{"formula": "cubic BiPtSe (210)", "sg": "P2_13", "xc": "RPBE", "WF [eV]": 4.30}
{"formula": "cubic TaNb6Sb", "sg": "Pm-3", "xc": "DFT-r2SCAN", "crystallographic density D_x [g/cm³]": 9.69, "energy above the convex hull of competing phases [meV/atom]": -12, "E_coh [eV per atom]": 6.31, "total DOS at the Fermi energy [per eV per atom]": 0.44}
{"formula": "monoclinic Bi7Al8Mo(BO3)16", "sg": "C2", "xc": "DFT-r2SCAN", "bulk modulus B_0 [GPa]": 31}
{"formula": "hexagonal Ta3Te4", "sg": "P6_3/m", "xc": "DFT-r2SCAN", "magnetic moment [μB per atom]": 0.00}
{"formula": "cubic LaCuO3", "lab value": "LaCuO3 (P4/mmm): volume = 11.59 Å³/atom (diffraction)", "xc": "r²SCAN+U", "cell volume per atom [A^3/atom]": 11.4}
{"formula": "orthorhombic Pu2In3Bi3", "sg": "Pmmm", "xc": "DFT-r2SCAN", "elongation of the Wulff shape": 1.01, "Wulff shape flatness": 1.149, "weighted surface energy γ̄ (Wulff shape) [J/m²]": 0.55, "ΔE_f (5 nm particle) [eV per atom]": -0.312}
{"formula": "orthorhombic BaRu2Ge2", "sg": "Fddd", "case": "neutral vacant Ru site (Va(Ru)), in the ruthenium-rich limit", "xc": "DFT-r2SCAN", "formation enthalpy [eV]": 1.41}
{"formula": "monoclinic RbMn4O8 (10-1)", "sg": "C2/m", "xc": "RPBE", "non-dissociative O2 adsorption energy with the RPBE functional [eV]": -0.53}
{"formula": "orthorhombic LaFe3Al2", "sg": "Cmmm", "xc": "DFT-r2SCAN", "crystallographic density D_x [g/cm³]": 5.81, "energy above the convex hull of competing phases [meV/atom]": 123, "E_coh [eV per atom]": 4.35, "total DOS at the Fermi energy [per eV per atom]": 0.72}
{"formula": "cubic La3Ni6Ga2 (211)", "sg": "Im-3m", "case": "spin-restricted", "xc": "DFT-r2SCAN", "WF [eV]": 2.59}
{"formula": "orthorhombic lanthanum vanadium trioxide", "xc": "DFT-r2SCAN", "elongation of the Wulff shape": 1.03, "Wulff shape flatness": 1.03, "weighted surface energy γ̄ (Wulff shape) [J/m²]": 1.331, "ΔE_f (5 nm particle) [eV per atom]": -3.159, "Wulff shape sphericity Ψ": 0.92}
{"formula": "tetragonal Cd8Zn23MnTe32", "sg": "P-42m", "xc": "r²SCAN+rVV10", "remark": "the magnetic order is undecided", "site magnetic moment (max.) [μ_B]": 4.36, "saturation magnetization [T]": 0.03, "ferromagnetic stabilization energy relative to the lowest competing magnetic order [meV per magnetic atom]": 0.0}
{"formula": "black dioptase (copper(II) metasilicate)", "xc": "DFT-r2SCAN", "magnetic moment [μB per atom]": 0.00}
{"formula": "tetragonal SrMnSb2", "sg": "P4/nmm", "xc": "r²SCAN+rVV10", "cell volume per atom [A^3/atom]": 27.9}
{"formula": "scheelite-type lead molybdenum oxide", "xc": "DFT-r2SCAN", "energy gain upon hole self-trapping [eV]": 0.22, "hole polaron level depth (ε_pol − E_VBM) [eV]": 1.15}
{"formula": "hexagonal Mn10Ge3Si3", "sg": "P-62m", "xc": "DFT-r2SCAN", "lowest energy change on exchanging the positions of two dissimilar atoms [eV]": -0.09}